With DFT (r2SCAN), we obtain for orthorhombic La3NSi (space group Pnma, no. 62) a magnetization M of 0.14 μB per atom.

With DFT (r2SCAN), we obtain for L10 CrPt a density ρ of 14.36 g/cc, a cohesion energy of 5.06 eV/atom and a density of states at the Fermi level of 0.55 per eV per atom.

Calculations on trigonal MnO6PtSe (space group P-31c, no. 163) with r²SCAN+U yield a V/N of 11.1 Å^3/atom.

Calculations on tetragonal Ga4GeSb2Se (space group I-4, no. 82) (temperature: 300) with DFT (r2SCAN) yield a lattice thermal conductivity along [001] at 300 K obtained by solving the BTE with r2SCAN force constants of 9.20 W m⁻¹ K⁻¹.

With hybrid DFT (HSE06), we obtain for monoclinic F7SmZr (space group P21, no. 4) (remark: 4f levels left out) a calculated minimum direct energy gap of 8.46 eV and a calculated E_g (with SOC) of 8.44 eV.

Calculations on orthorhombic CdP2Sr2 (space group Cmc21, no. 36) with r²SCAN+rVV10 yield a formation energy per atom of -1.10 eV/atom.

Calculations on SrGe2 (space group Pnma) with DFT (r2SCAN) yield a V/N of 27.1 Å^3/atom. In the lab, SrGe2 (P-3m1) shows a volume of 25.11 Å³/atom (diffraction).

With hybrid DFT (HSE06), we obtain for monoclinic As4Ba3Si2 (space group C2/c, no. 15) an electron complexity factor (HSE06) of 1.5, a HSE06 electron effective mass along the lightest direction of 0.27 mₑ, a m_e* (HSE06, heaviest direction) of 2.12 mₑ, a minimum same-k energy spacing from the lowest conduction band to the next near the conduction band minimum in HSE06 of 0.13 eV, an assured Fermi surface complexity factor for electrons from HSE06 of 1.5 and an assured m*_DOS,e (HSE06) of 0.55 mₑ.

Calculations on tetragonal ordered Mg0.5Cd0.5GeP2 (space group I-4, no. 82) with r²SCAN+rVV10 yield a calculated bandgap of 1.71 eV.

With DFT (r2SCAN), we obtain for Ti3SiC2 (space group P63/mmc) a principal plasma energy ratio ħω_p,mid/ħω_p,max of 1, an α_sol (flat surface) of 46 %, a visible light transmittance of a film 200 nm thick of 0.00 %, a localised surface plasmon Q factor (−ε_1/ε_2) for 555 nm light of 0.00, a R at 555 nm of 51 % and a polarization-dependent reflectance difference (555 nm) of 3 points.

With r²SCANh, we obtain for cubic STO (remark: without LO-TO splitting) an ω_max(Γ) of 542 cm⁻¹. As measured, SrTiO3 (Pm-3m) has a highest zone-centre phonon of 544 cm⁻¹ (cubic perovskite, single crystal, 300 K, infrared ellipsometry).

With DFT (r2SCAN), we obtain for monoclinic Ca5N6Si2 (space group C2/m, no. 12) a calculated minimum direct energy gap of 2.94 eV.

With DFT (r2SCAN), we obtain for Cu3Au-type Mn3Sb a formation energy per atom of -0.08 eV/atom.

Calculations on rhombohedral In3O6V (space group R-3, no. 148) with r²SCAN+U (remark: the magnetic order is undecided) yield a largest atom-resolved magnetic moment of 1.57 μB, a net magnetization of 0.19 T and an energy of the lowest non-ferromagnetic order relative to the ferromagnetic state of 0.0 meV per magnetic atom.

With hybrid DFT (HSE06), we obtain for tetragonal AgIn3Sb2Te2 (space group P-4m2, no. 115) a calculated minimum direct energy gap of 0.39 eV.

Calculations on inverse spinel Mg2SnO4 (space group Imma) with DFT (r2SCAN) yield a formation energy per atom of -2.50 eV/atom.